Computed values

According to r²SCAN+D3(BJ)-ATM, K substituting for Sr in Sr2CaMoO6 (P21/c) (1 in 8) has a calculated largest Eg near the Fermi energy of 1.823 eV and a calculated gap between the highest occupied and lowest unoccupied levels of 0.899 eV. Measurements on undoped Sr2CaMoO6 (P21/c) find a band gap of 2.7 eV (powder, diffuse reflectance).
According to DFT-HSE06, Cs2Ag2TiS4 (P4_2/mcm) has a calculated largest Eg near the Fermi energy of 2.476 eV and a calculated gap between the highest occupied and lowest unoccupied levels of 2.476 eV. When Cs2Ag2TiS4 (P42/mcm) is measured, the band gap is 2.44 eV (optical absorption).
According to SCAN, bismuth incorporated on the tin sublattice (Bi_Sn) in Cd2SnGeP4 (I-4) (sublattice concentration 1/4) has a calculated largest Eg near the Fermi energy of 0.288 eV and a calculated gap between the highest occupied and lowest unoccupied levels of 0.000 eV.
At the PBE0 level, SnSSe (C2) shows a calculated largest Eg near the Fermi energy of 3.131 eV and a calculated gap between the highest occupied and lowest unoccupied levels of 3.131 eV. In experiments on SnSSe (alloy, P-3m1), the band gap is 1.59 eV (nanostructure, diffuse reflectance).
According to DFT-PBEsol, carbon incorporated on the oxygen sublattice (C_O) in ceria (CeO2) (6.25% C-doped) has a calculated largest Eg near the Fermi energy of 0.661 eV and a calculated gap between the highest occupied and lowest unoccupied levels of 0.000 eV. Measurements on undoped CeO2 (Fm-3m) find a band gap of 3.2 eV (bulk).
At the DFT-HSE06 level, As substituting for Se (next to 4 Cd) in BeCd4Se5 (I-4) (1 in 15) shows a calculated largest Eg near the Fermi energy of 0.992 eV, a calculated gap between the highest occupied and lowest unoccupied levels of 0.380 eV, a total magnetization of the cell of 1 Bohr magnetons and a largest single-site spin moment (m_max) of 0.395 Bohr magnetons.
According to DFT-HSE06, MgPb3S4 (C2/m) has a calculated largest Eg near the Fermi energy of 0.574 eV and a calculated gap between the highest occupied and lowest unoccupied levels of 0.574 eV.
At the DFT-HSE06 level, cerium incorporated on the tungsten sublattice (Ce_W) in NiWO4 (P2/c) (sublattice concentration 1/4) (remark: not the ground state) shows a calculated largest Eg near the Fermi energy of 0.872 eV, a calculated gap between the highest occupied and lowest unoccupied levels of 0.000 eV, a total magnetization of the cell of 6 Bohr magnetons and a largest single-site spin moment (m_max) of 1.685 Bohr magnetons. Experiment gives NiWO4 (P2/c) an optical gap of 3.0 eV (from a Tauc plot that assumes an indirect gap, at room temperature, by optical absorption, on a platelet of compacted powder).
According to HLE16, a neutral vacant oxygen site (Vac_O) in Ca2TiO4 (Fddd) (supercell of 28 atoms) has a calculated largest Eg near the Fermi energy of 3.524 eV and a calculated gap between the highest occupied and lowest unoccupied levels of 0.658 eV.
According to DFT-HSE06, Zn2SSe (Pmc2_1) has a calculated largest Eg near the Fermi energy of 2.670 eV and a calculated gap between the highest occupied and lowest unoccupied levels of 2.670 eV.
At the DD-RSH-CAM level, rhenium incorporated on the indium sublattice (Re_In) in orthorhombic LaInO3 (Pnma) (12.5% Re-doped) shows a calculated largest Eg near the Fermi energy of 2.148 eV, a calculated gap between the highest occupied and lowest unoccupied levels of 2.002 eV, a total magnetization of the cell of 2 Bohr magnetons and a largest single-site spin moment (m_max) of 1.277 Bohr magnetons.
At the DFT-PBEsol level, Li2BaTiO4 (I-42m) shows a calculated largest Eg near the Fermi energy of 4.506 eV and a calculated gap between the highest occupied and lowest unoccupied levels of 4.506 eV.